With r2SCAN with the RPA's correction, we obtain for a neutral Cd vacancy in CdAl2SnAs4 (I-4, No. 82) a RPA-corrected cadmium vacancy formation energy of 3.01 eV.

With DFT (r2SCAN), we obtain for Bi2Zr5O13 (P-1, No. 2) a net magnetization of 0.0 μ_B/atom.

With hybrid DFT (HSE06), we obtain for RuOsSi4 (Cmce, No. 64) a theoretical Eg of 1.4 eV.

With DFT (r2SCAN), we obtain for Ba7Sr6Hg(O2)14 (P-1) a theoretical density of 5.33 g/cc, an energy relative to competing phases of 50 meV per atom and a cohesive energy (E_coh) of 4.42 eV per atom.

Calculations on Ba4ZnInNb2O12 (P4/mmm) with DFT (r2SCAN) yield a G of 73 GPa and a modulus of elasticity in tension of 186 GPa.

With DFT (r2SCAN), we obtain for Ti3Mo2Tc2 (01-12) (R-3m, No. 166) a WF of 3.4 eV.

Calculations on the (107) surface of MoC (Immm) with DFT-PBEsol yield a WF of 4.7 eV. Experiment gives MoC (phase not stated) a work function of 3.8 eV.

With DFT (r2SCAN), we obtain for HfTiNbC3 (Imm2) a G of 204 GPa and a modulus of elasticity in tension of 490 GPa.

With r2SCAN+rVV10, we obtain for CsTi21AlSn6Bi4 (Amm2, No. 38) a volume per atom of 21 Å3/atom.

Calculations on ThGa (I4_1/amd, No. 141) with revTPSS yield an E_f of -0.6 eV per atom.

Calculations on La3Ni4 (R-3, No. 148) with DFT (r2SCAN) yield a volume per atom of 20 Å3/atom.

With DFT (r2SCAN), we obtain for Rb2Y2Ti3O10 (P2_1/c, No. 14) a Wulff-shape surface energy Σγ_hkl A_hkl/ΣA_hkl of 0.30 J/m^2, a percentage area of the main crystallographic form in the equilibrium habit of 79 %, a particle flatness (Wulff model) of 6.6, an elongation ratio of the Wulff shape of 1.06, an equilibrium morphology sphericity of 0.53 and a formation energy of a 5-nanometer particle of -3.232 eV per atom.

Calculations on CsNa2SrPt6B2 (P6/mmm) with DFT (r2SCAN) yield an incompressibility of 85 GPa.

With DFT (r2SCAN), we obtain for ThMo2O8 (100) (P2_12_12_1, No. 19) a surface energy γ of 0.6 J/m^2.

Calculations on CaY2S4 (Fd-3m) with DFT (r2SCAN) yield an E_f of -2.4 eV per atom.

Calculations on MgHfPd (P4/nmm, No. 129) with DFT-PBEsol yield a net magnetization of 0.0 μ_B/atom.

Calculations on ScHf3N4 (P-3m1) with DFT (r2SCAN) yield a volume per atom of 12 Å3/atom.

Calculations on H in an interstitial position in Cu2MgGeSe4 (I-4, No. 82) with r2SCAN, against HSE06's band edges yield a H⁺ interstitial formation energy at the valence band edge of 1.00 eV.

Calculations on Mg4InPTe4 (Imm2, No. 44) with hybrid DFT (HSE06) yield a volume per atom of 32 Å3/atom.

With DFT (r2SCAN), we obtain for La2CrO6 (C2/c, No. 15) a net magnetization of 0.0 μ_B/atom.

Calculations on Mg5Te4S (I-4m2, No. 119) with r2SCAN+rVV10 yield a G of 14 GPa and a modulus of elasticity in tension of 38 GPa.

With DFT (r2SCAN), we obtain for Cu2Re3N6 (P6_3/mcm, No. 193) a theoretical density of 10.11 g/cc, an energy relative to competing phases of 121 meV per atom, a cohesive energy (E_coh) of 5.39 eV per atom and a DOS(EF) of 0.23 per eV per atom.

With r2SCANh, we obtain for Cu16Zn8RuSi7Te16S16 (P2, No. 3) an E_f of -0.4 eV per atom.

Calculations on ZnCN2 (I-42d, No. 122) with DFT (r2SCAN) yield an E_f of -0.1 eV per atom.

Calculations on BAs (P6_3mc, No. 186) with r2SCAN+rVV10 yield a volume per atom of 14 Å3/atom. When BAs (F-43m) is measured, the volume is 13.63 Å³/atom (diffraction).

Calculations on Sc3W8N16 (R-3m, No. 166) with DFT (r2SCAN) yield an incompressibility of 315 GPa.

Calculations on InGa3Sb3As (210) (Pmn2_1, No. 31) with DFT (r2SCAN) yield an ionization potential of 4.8 eV.

Calculations on SrCa2O2(O2) (P4/nmm, No. 129) with hybrid DFT (HSE06) yield a theoretical smallest direct band-gap energy Eg,dir of 4.50 eV.

Calculations on KMn4O8 (I4/m) with DFT-PBEsol yield a largest atomic magnetic moment of 2.12 Bohr magnetons, a μ_0M_s of 0.00 T, a magnitude of the spin polarization at the Fermi level of 0.00 % and a ferromagnetic stabilization energy relative to the lowest competing magnetic order of -86 meV per magnetic atom.

With hybrid DFT (HSE06), we obtain for Ca(N3)2 (Fddd, No. 70) a theoretical smallest direct band-gap energy Eg,dir of 4.76 eV.

Calculations on ThPdSn (F-43m, No. 216) with DFT (r2SCAN) yield an E_f of -1.0 eV per atom.

Calculations on BeGaAlO4 (R-3, No. 148) with DFT (r2SCAN) yield a net magnetization of 0.0 μ_B/atom.